GGA-PBEsol run on rhombohedral BaAl₂B₂O₇ (R32), -3% biaxial strain parallel to (0001) finished: lowest zone-centre optic mode frequency (negative when imaginary) = -33.49 cm-1, ε∞ (isotropic average) = 2.553, long-wavelength index of refraction (isotropic average) = 1.598, birefringence Δn (ne − no) = -0.058; vs experiment: unstrained BaAl2B2O7 (R32): electronic permittivity = 2.46 (in the basal plane, square of the refractive index at the longest measured wavelength)
GGA-PBE run on cubic VFeCoGe (F4̄3m), -2.25% [111] uniaxial strain finished: net spin moment = 0.5 μB/atom; vs experiment: unstrained VFeCoGe (alloy, Im-3m): saturation moment per atom = 0.4481 μB (100 K, magnetization isotherm to 3 T)
GGA-PBE run on hexagonal TiSi₂C₃ (P6₃mc) finished: calculated band gap Eg = 1.1 eV
GGA-PBEsol run on rhombohedral BaAl₂HfO₆ (R32), 12 GPa finished: calculated band gap Eg = 3.2 eV
MACE-MPA-0 (machine-learned potential) run on orthorhombic KScZr₂O₆ (Amm2) finished: mean atomic volume = 15 Å³ per atom
SevenNet-l3i5 (machine-learned potential) run on tetragonal Ni₆GaSi (P4/mmm), +1% [110] uniaxial strain finished: mean atomic volume = 11 Å³ per atom
PW91 run on Al6P5As (P3m1), on the lattice of Ga6P5As finished: calculated minimum direct band gap = 1.964 eV
DFT-LDA run on monoclinic Mg₆SnZnSe₈ (C2/m) finished: formation enthalpy = -1.0 eV per atom
GGA-PBEsol run on In5AlN6 (P-4m2), +0.75% biaxial strain in the (001) plane finished: mean atomic volume = 15 Å³ per atom
GGA-PBEsol run on tetragonal Co₃Cu (I4/mmm), +1.6% biaxial strain parallel to (110), zero out-of-plane strain (remark: doubtful) finished: total energy per atom referenced to zero strain = 7.493 meV per atom
GGA-PBE run on CsLaAl2Ge2 (Pmm2), -1.2% biaxial strain in the (001) plane finished: largest Al–ligand distance in the first coordination shell = 2.785 Å, lattice strain Δd/d0 of the (001) planes = 0.860 %
optB88-vdW run on tetragonal indium monoantimonide (P4/nmm) finished: mean atomic volume = 31 Å³ per atom; vs experiment: InSb (F-43m): volume = 34.12 Å³/atom (diffraction)